DFT-PBEsol gives delta-AuSn in P63/mmc a volume of 22.5 Å³ per atom. Experiment gives it a volume of 22.35 Å³/atom (diffraction).
PBEsol+SOC predicts that MgHfIrGa in F-43m has a density of states within about 0.2 eV of the Fermi level of 0.416 states/eV per atom.